## Th2Ge (I4/mcm)
r²SCAN+rVV10 results
volume: 27.6 Å³/atom

## lanthanum(III) tungstate (C2/c), neutral v_{O}, O-rich
HSE results
formation energy: 4.45 eV

## rock-salt zirconium monoarsenide
r²SCAN results
volume: 20.3 Å³/atom
measured: ZrAs (P63/mmc): volume 20.16 Å³/atom (diffraction)

## Hf2Nb3Si4 (P41212)
r²SCAN results
volume: 16.4 Å³/atom

## Sc3SiS2 (C2/m), (10-1) slab
r²SCAN results
work function: 3.44 eV

## Zn5Se4S (I-4)
r²SCAN+rVV10 results
formation energy: -0.85 eV/atom

## Ag11Ba3 (Immm)
r²SCAN results
bulk modulus: 52 GPa

## In5AuSe8 (P-42m)
r²SCAN+rVV10 results
magnetic moment: 0.00 μB/atom

## Pd23CuSb12Te12 (R3)
r²SCAN results
bulk modulus: 107 GPa

## Ga8O18B4 (Cm)
r²SCAN results
depth of the self-trapped hole's level: 2.52 eV
hole self-trapping energy: 1.181 eV

## Sc6MoO12 (R-3)
r²SCAN results
elongation of the equilibrium shape: 1
flatness of the equilibrium shape: 1.21
share of the equilibrium shape on its main form of face: 64 %
mean surface energy of the equilibrium shape: 0.968 J/m²
formation energy of a 5 nm particle: -3.397 eV per atom
sphericity of the equilibrium shape: 0.85

## V3SiC (Cmcm), (130) slab, sites: 1
RPA, on RPBE's structures results
adsorption energy of H in the RPA: -0.81 eV

## CdHgTeSe (I2_12_12_1), (012) slab
r²SCAN+rVV10 results
surface energy: 0.34 J/m2

## Cu15CdGa4 (P4/mmm), (112) surface
GGA-PBEsol results
surface energy: 1.52 J/m2

## LaCN2F (Cmcm)
r²SCAN+rVV10 results
magnetic moment: 0.00 μB/atom

## HfTiPd6 (P63/mmc), interstitial S
r²SCAN results
binding energy of one added S atom: -1.73 eV
volume that one added S atom takes up: 22.1 Å³
change of the cell's net moment with one S atom added: 0.00 μB